HfTe6Cl6 (Pbcm): theory against experiment

Volume. Calculations give 30.26 Å³/atom with r2SCAN+rVV10. Measurements give 30.30 Å³/atom (diffraction).